We ran revPBE on HfZrTi4N6 (C2/m) and found that its electronic DOS in a window of about ±0.4 eV centered on the Fermi energy is 0.405 states/eV per atom.

When HfO6Sr4 (R-3c) is calculated with SCAN, the calculated band gap E_g is 4.22 eV.

We ran LDA on AgAu2In (P-6m2) (at 0.5 GPa) and found that its cell parameter a is 4.184 Å, its c-axis length is 16.12 Å, its density is 12.57 g cm⁻³ and its mean nearest-neighbor separation is 2.705 Å.

In the lab, unstrained SrTiO3 (cubic perovskite, Pm-3m) shows a band gap of 3.25 eV. We ran GGA-PBE on cubic strontium titanium oxide (Pm-3m) (+3% biaxial strain in the (001) plane) and found that its calculated band gap E_g is 1.75 eV.

When CaLaNi2S6 (Fm-3m) is calculated with GGA-PBE, the volume is 18.9 A^3/atom.

We ran GGA-PBE on Ge2PdPt2Si2V (Pm) and found that its electronic DOS in a window of about ±0.2 eV centered on the Fermi energy is 0.504 states/eV per atom, its spin polarisation near the Fermi level is -7.71 % and its maximum local spin moment is 0.892 μ_B.

When a nanosheet of molybdenum(IV) sulfide (-1.6% biaxial strain in its plane) is calculated with GGA-PBEsol, the lowest zone-center optical phonon frequency (negative if imaginary) is 288.3 1/cm.

We ran MACE-MPA-0 (machine-learned potential) on VSiO4 (I41md) and found that its volume is 9.1 A^3/atom.

Experimentally, unstrained K2SiF6 (Fm-3m) has an optical gap of 9.6 eV (powder, 7.3 K, exciton peak in synchrotron VUV luminescence excitation spectrum). When potassium silicofluoride (Fm-3m) (-0.5% biaxial strain in the (111) plane) is calculated with LDA, the calculated band gap E_g is 7.84 eV.

Experiment gives unstrained GaInO3 (β-Ga2O3 type, C2/m) a band gap of 3.3 eV (approximate). We ran HSE06 on GaInO3 (P63/mmc) (on the lattice of ScInO3) and found that its calculated E_g^dir is 2.331 eV.

When Ga2Pt2Y (I4/mmm) is calculated with PET-OMat-S (machine-learned potential), the lowest zone-center optical phonon frequency (negative if imaginary) is 80.11 1/cm.

In the lab, unstrained MnGe (B20, P213) shows an ordered moment of 1.81 μB (for Mn, neutron powder diffraction). When B20-type manganese monogermanide (on the lattice of RuGe) is calculated with GGA-PBEsol, the maximum local spin moment is 2.212 μ_B.